1. La₃Al₂O₇ (I4/mmm): r2SCAN lattice parameter a 3.774 Å, c-axis lattice parameter 20.20 Å
2. lanthanum diselenide (LaSe₂) (C2/m), neutral Fᵢ, supercell size: 24 atoms: r²SCAN+SOC calculated largest energy gap near the Fermi level 1.619 eV, calculated gap between the highest occupied and lowest unoccupied levels 0.000 eV [expt.: LaSe2 (P21/c): band gap = 1.06 eV (film, optical transmission)]